Calculated properties

Task: estimate the G0W0 from r2SCAN result for BIn2O12P3 [P6_3/m] (single point on the r2SCAN geometry).
Answer: calculated band gap 7.49 eV

Q: What does HSE06, corrected for spin-orbit coupling give for 1T-Se2Sn [P-3m1]?
A: The calculated band gap is 1.41 eV.
In the lab, it shows a band gap of 1.0 eV (1T layered hexagonal (trigonal), optical absorption).

Task: estimate the CAM-B3LYP result for sulvanite Cu3NbSe4 (single point on the r2SCAN geometry).
Answer: calculated band gap 4.84 eV
Experimentally, Cu3NbSe4 (P-43m) has a band gap of 2.14 eV (powder, optical absorption).

Task: estimate the hybrid DFT (HSE06) result for iridarsenite (As2Ir).
Answer: calculated band gap 1.43 eV
When As2Ir (P21/c) is measured, the optical gap is 1.0 eV (arsenopyrite type, powder, 298 K, approximate value, diffuse reflectance).